Computed values

Calculations on TaWMoRu in F$\bar{4}$3m with DFT-r2SCAN yield an E$_f$ of -0.12 eV/atom.

Calculations on WCo$_2$Al in P4/mmm with DFT-PBEsol (remark: doubtful) yield an e-ph coupling constant of 0.149.

Calculations on CdZn2Se2Te in P3m1 with mBJ yield a direction-averaged hole mass m$_h$ (harmonic mean) of 0.357 m0.

Calculations on Al$_2$CGe in P6$_3$/mmc with AM05 yield an average volume per atom of 13.1 A^3/atom.

With DFT-PBEsol, we obtain for InAlN$_2$ in R3m a wavenumber of the lowest-lying optical phonon at the Brillouin zone centre (negative if imaginary) of 139.0 cm-1, a directionally averaged lattice thermal conductivity κ$_L$ at 300 K of 79.78 W/(m·K), a 300 K lattice thermal conductivity (LTC) transverse to the c axis of 87.94 W/(m·K), a κ$_{ph}$ ∥ c at 300 K of 63.46 W/(m·K) and a lattice thermal conductivity (κ$_{xx}$ + κ$_{yy}$ + κ$_{zz}$)/3 at 300 K with one isotope per element of 80.62 W/(m·K).

Calculations on Cu3TaS4 in I-42m with DFT-r2SCAN (remark: without LO-TO splitting) yield a highest optical phonon frequency at Γ of 416 cm-1. When Cu3TaS4 (P-43m) is measured, the highest zone-centre phonon is 413 cm⁻¹ (nanostructure, Raman).

Calculations on HfTaNb$_2$N$_4$ in P$\bar{6}$m2 with DFT-PBEsol yield a wavenumber of the lowest-lying optical phonon at the Brillouin zone centre (negative if imaginary) of 86.62 cm-1, a 300 K lattice-scattering resistivity in the basal plane of 18.91 μΩ·cm, a ρ$_c$ (phonon-limited, 300 K) of 59.88 μΩ·cm, an e-ph coupling constant of 0.211 and an electron mean free path (EMFP) at 300 K of 12.60 nm.

With vdW-DF-C09, we obtain for Ag2BC2 in I4/mmm a density of states N(E) averaged over approximately E$_F$ ± 0.2 eV of 0.364 states/eV per atom.

Calculations on Ga$_4$P$_3$As in P$\bar{4}$m2 with PET-MAD-S 1.6 (machine-learned potential) yield an average volume per atom of 20.8 A^3/atom.

With GW (G0W0@PBE), we obtain for GaBP$_2$ in P3m1 a theoretical minimum direct energy gap of 1.794 eV.

With DFT-HSE06, we obtain for Al$_2$BAs$_3$ in I$\bar{4}$m2 a theoretical minimum direct energy gap of 1.606 eV.

With DFT-r2SCAN, we obtain for Hf$_2$Li in I4/mmm a mean ρ$_0$ × λ over crystal directions of 17.68 10⁻¹⁶ Ω m², an in-plane ρ$_0$ × λ (⊥ c) of 17.25 10⁻¹⁶ Ω m², a ρ × λ parallel to the c axis of 18.61 10⁻¹⁶ Ω m², a ν$_H$ of 0.244, a polycrystalline P-wave velocity of 3.016 km/s and a shear sound speed (polycrystalline) of 1.754 km/s.

With PBE+D3(BJ), we obtain for zinc-blende InP in F$\bar{4}$3m an average volume per atom of 25.5 A^3/atom. In experiments on it, the volume is 25.03 Å³/atom (diffraction).

With DFT-PBEsol, we obtain for c-BAs (at p = 16 GPa) an average volume per atom of 12.3 A^3/atom. As measured, BAs (F-43m) at ambient pressure has a volume of 13.63 Å³/atom (diffraction).

Calculations on perovskite KTaO$_3$ (+2.4% biaxial strain parallel to (001)) with GW (G0W0@PBE) yield a theoretical minimum direct energy gap of 3.928 eV. In the lab, unstrained KTaO3 (Pm-3m) shows a smallest direct gap of 4.15 eV (295 K, spectroscopic ellipsometry).

Calculations on hexagonal TaB$_2$ with DFT-r2SCAN yield an average volume per atom of 9.1 A^3/atom. As measured, it has a volume of 8.98 Å³/atom (diffraction).

Calculations on NaCl-type ScP (at p = 16 GPa) with DFT-PBEsol yield an intrinsic resistivity at 300 K of 8.2 μΩ·cm.

Calculations on NaCl-type MgSe with MACE-MPA-0 (machine-learned potential) yield an E$_f$ of -1.25 eV/atom. When it is measured, the formation enthalpy is -293 kJ/mol (powder, tabulated experimental enthalpy).

With PET-OMat-S (machine-learned potential), we obtain for TiRu$_2$Cu in P4/mmm (remark: without LO-TO splitting) a highest optical phonon frequency at Γ of 265 cm-1.

With DFT-PBEsol, we obtain for NiAs-type SnCu in P63/mmc a 300 K lattice-scattering resistivity in the basal plane of 5.019 μΩ·cm, a ρ$_c$ (phonon-limited, 300 K) of 6.710 μΩ·cm, an e-ph coupling constant of 0.322 and an electron mean free path (EMFP) at 300 K of 16.98 nm.

Calculations on InGaAlP$_3$ in Imm2 with DFT-PBEsol yield an average volume per atom of 21.9 A^3/atom.

Calculations on Ca2AsBr in R-3m, No. 166 with DFT-PBEsol yield an electron band mass of 0.43 m0.

Calculations on W$_2$CSi in P$\bar{6}$m2 with DFT-r2SCAN yield an average volume per atom of 12.5 A^3/atom.

With DFT-PBEsol, we obtain for hexagonal ZnTe in P6$_3$mc an E$_f$ of -0.39 eV/atom. Measurements on ZnTe (zincblende, F-43m) find a formation enthalpy of -119.2 kJ/mol (298 K).

With DFT-PBE, we obtain for CsKF$_2$ in P4/mmm an average volume per atom of 24.7 A^3/atom.

Calculations on lime (CaO) with DFT-HSE06 yield a theoretical band gap of 5.21 eV. Experiment gives it a band gap of 7.0 eV (NaCl type, approximate value).

Calculations on delafossite CuAlO2 in R-3m (at 8 GPa) with PET-OMAD-S (machine-learned potential) (remark: without LO-TO splitting) yield a highest optical phonon frequency at Γ of 782 cm-1. In the lab, CuAlO2 (rhombohedral delafossite, R-3m) at ambient pressure shows a highest zone-centre phonon of 767.2 cm⁻¹ (Raman spectroscopy).

Calculations on GaAlN$_2$ in R3m (under uniaxial strain of +0.5% in the [1$\bar{1}$00] direction) with PET-OMAD-S+D3(BJ) (machine-learned potential) yield a strain-induced change in total energy of 0.236 meV atom⁻¹ and a uniaxial normal stress (compression negative) of 1.415 GPa.

With PBE+D3(BJ), we obtain for GaBNAs in P$\bar{6}$m2 an E$_f$ of 0.18 eV/atom.

With PW91, we obtain for rutile IrO$_2$ a density of states N(E) averaged over approximately E$_F$ ± 0.2 eV of 0.475 states/eV per atom.

Calculations on NaLi$_2$As in Fm$\bar{3}$m with DFT (LDA) yield a direction-averaged hole mass m$_h$ (harmonic mean) of 0.273 m0, a Hill shear modulus of 30.05 GPa, a modulus of elasticity (Hill average) of 72.00 GPa, an elastic stiffness constant C$_{11}$ of 69.83 GPa and an elastic stiffness constant C$_{12}$ of 24.67 GPa.

With DFT-PBEsol, we obtain for La2S3 in P-3m1 a wavenumber of the lowest-lying optical phonon at the Brillouin zone centre (negative if imaginary) of 79.85 cm-1, a directionally averaged lattice thermal conductivity κ$_L$ at 300 K of 2.714 W/(m·K), a 300 K lattice thermal conductivity (LTC) transverse to the c axis of 2.375 W/(m·K), a κ$_{ph}$ ∥ c at 300 K of 3.393 W/(m·K) and a lattice thermal conductivity (κ$_{xx}$ + κ$_{yy}$ + κ$_{zz}$)/3 at 300 K with one isotope per element of 2.718 W/(m·K). Measurements on La2S3 (γ, Th3P4-defect structure, I-43d) find a thermal conductivity of 2.3 W/(m K).